Computed values

Within r2SCAN0, Rb3AuC4N4 [R3c] is found to have a calculated band gap of 6.56 eV.
Within vdW-DF2, Li₂O [Pnma] (+1.2% (001) biaxial strain) is found to have a volume of 8.5 Å³ per atom. Measurements on unstrained Li2O (Fm-3m) find a volume of 8.19 Å³/atom (diffraction).
Within HSE12s, PdNiGe [P4/nmm] (-0.75% (110) biaxial strain) is found to have a volume of 13.2 Å³ per atom.
Within hybrid DFT (HSE06), YCd₂ [P6/mmm] is found to have a density of states within about 0.2 eV of the Fermi level of 0.613 states/eV per atom and a mean Fermi velocity of 6.086 10⁵ m/s.
Within SevenNet-l3i5 (machine-learned potential), In₃Al₂AsSb₄ [R3m] is found to have a volume of 32.6 Å³ per atom.
RhSn₂ [I4/mcm] (+2% (001) biaxial strain) was studied in r2SCAN+D3(BJ), where its density of states within about 0.2 eV of the Fermi level equals 0.360 states/eV per atom and its mean in-plane stress, positive in tension equals 4.815 GPa.
Within DFT (PBEsol), In₇AlP₈ [R3m] is found to have a bulk modulus of 69 GPa.
Within DFT (r2SCAN), FrCsAg₂Te₂ [P-3m1] is found to have a hole mass (harmonic mean over directions) of 0.186 m_e.
Within DFT (r2SCAN), BaNiCu₂ [R3m] is found to have a calculated band gap of 0.00 eV.
Li₂BaCaSb₂ [P-3m1] was studied in DFT (PBEsol), where its volume equals 27.0 Å³ per atom.
AgCuAl₄ [P3m1] was studied in r2SCAN+D3(BJ), where its volume equals 15.1 Å³ per atom.
Within BLYP+D3(BJ), CuF₃ [P6₃22] (-3% (10-10) biaxial strain) is found to have a lowest optical phonon at the zone centre (negative if imaginary) of 144.5 cm⁻¹.
Within ωB97X, RbCa₂Cl₅ [Immm] (under an applied pressure of 6 GPa) is found to have a calculated band gap of 11.32 eV.
Within DFT (LDA), AlB2-type ScB₂ [P6/mmm] is found to have a density of states within about 0.4 eV of the Fermi level of 0.304 states/eV per atom.
Li₃VSe₂Te₂ [Cmm2] (cell parameters taken from Li₃NbSe₂Te₂) was studied in HISS, where its calculated smallest direct gap equals 2.695 eV.
Cd₂Hg₂SSeTe₂ [Cmm2] was studied in DFT (r2SCAN), where its density equals 6.594 g/cm³, its mean distance to the nearest neighbour equals 2.661 Å, its lattice constant a equals 8.928 Å, its lattice constant b equals 8.946 Å, its lattice constant c equals 6.257 Å and its mean distance from Cd to its 4 nearest neighbours equals 2.722 Å.
CsLaIn₂I₆ [R3] (+0.8% (0001) biaxial strain) was studied in DFT (r2SCAN), where its lattice constant a equals 8.841 Å, its lattice constant c equals 22.97 Å, its density equals 4.046 g/cm³, its mean distance to the nearest neighbour equals 3.302 Å, its shortest distance from I to its first shell of neighbours equals 3.171 Å and its longest distance from I to its first shell of neighbours equals 3.813 Å.
Within DFT (LDA), LuSnSbO₆ [P312] is found to have a mean electron effective mass of 0.32 electron masses.
Within Stillinger-Weber (force field), Cd₃HgZn₃Se₇ [R3m] is found to have a volume of 25.5 Å³ per atom.
Within GW (G₀W₀@PBE), VCr [Pm-3m] is found to have a calculated band gap of 0.00 eV.
TlCdSbCl₆ [P312] was studied in DFT (LDA), where its formation energy equals -1.10 eV per atom.
Within AM05, Mn₂FeHf₃Sb₆ [P-31m] (remark: doubtful: it includes the strain energy of another functional's geometry) is found to have a formation energy of -0.13 eV per atom.
Within r2SCAN+SOC, LaRu₂Si₂N [I4/mmm] (+3% uniaxial deformation along [110], cell otherwise fixed) is found to have a density of states within about 0.2 eV of the Fermi level of 0.227 states/eV per atom, an energy relative to the unstrained cell of 11.76 meV/atom and a uniaxial stress, positive in tension of 7.656 GPa.
Cs₃WO₃F₃ [R3] was studied in r2SCAN+D3(BJ) (remark: doubtful), where its mean electron effective mass equals 3.46 electron masses.